Calculated properties

formula	space group	system	observed	theory	remark	computed band gap Eg [eV]
TaVSi2	P2/m	-	-	TM	-	0.00
RbLiCu2Br4	I222	-	-	hybrid DFT (HSE06)	-	3.58
InAl5As3P3	P3m1	-3% biaxial strain in the (0001) plane, other dimensions held	-	DD-r2SCANH	-	1.14
hexagonal SrIn₅	P6/mmm, hexagonal	+2.25% shear strain between [11-20] and [0001]	-	hybrid DFT (HSE06)	-	0.00
tetragonal Ag₂CdSiSe₄	I4̄2m, tetragonal	-	-	hybrid DFT (HSE06)	-	1.36
cubic Co₃NiSi₈	Pm3̄m, cubic	+4.5% biaxial strain in the (110) plane, other dimensions held	-	hybrid DFT (HSE06)	-	0.00
tetragonal SrCuSF	P4/nmm, tetragonal	-	band gap 3.1 eV	hybrid DFT (HSE06)	-	2.83
SnSi7	Pmm2	-	-	HSE12	-	1.04
AgMnCdAlO4	I-4	-	-	DFT-PBEsol	-	0.00
CaIrRuSn2	I-4m2	-	-	HISS+SOC	-	0.00
hcp zinc metal	P6₃/mmc, hexagonal	started as Cmcm	band gap 0 eV (a metal, no gap)	HISS	-	0.00
hexagonal tripotassium bismuthide	P6₃/mmc, hexagonal	-	-	GLLB-SC	-	1.73
tetragonal HfTiGe	I4/mmm, tetragonal	-	-	DFT (LDA)	-	0.00
tetragonal Y₆Co₄NiPd	I4/mmm, tetragonal	+1.2% uniaxial strain along [100]	-	r2SCAN+rVV10	-	0.00
tetragonal Cs₃Cd₂Cl₇	I4/mmm, tetragonal	-	Cs3Cd2Cl7 (Ruddlesden-Popper n=2, I4/mmm): optical gap 4.7 eV (nanostructure, diffuse reflectance UV-vis)	vdW-DF-C09	-	2.53
rhombohedral ZnGeS₂	R3m, rhombohedral	on the lattice of ZnGeSe2	-	PBEsol0	-	2.52
orthorhombic BiCuO₄	Cmmm, orthorhombic	-1% biaxial strain in the (001) plane	-	hybrid DFT (HSE06)	-	0.00
tetragonal ScKF₄	P4/mmm, tetragonal	on the lattice of ScAgF4	-	DD-PBE0	-	10.77
Sc4SSe5	C2/m	-	-	hybrid DFT (HSE06)	doubtful	0.41
HfV3C2N2	P3m1	on the lattice of HfTa3C2N2	-	hybrid DFT (HSE06)	-	0.00
orthorhombic Ti₂TaMo₃	Cmmm, orthorhombic	-1% uniaxial strain along [100]	-	hybrid DFT (HSE06)	-	0.00
orthorhombic trisilver arsenide	Pmmn, orthorhombic	-	-	HSE12	-	0.00
trigonal Pt₅S₃Se₅Te₂	P3m1, trigonal	-2% biaxial strain in the (0001) plane	-	HSE06+D3(BJ)	doubtful: it relaxed to a cell whose proportions differ from the given one's by over 8%	0.00
orthorhombic carbon bisulfide	Cmce, orthorhombic	-	-	B3PW91	-	4.52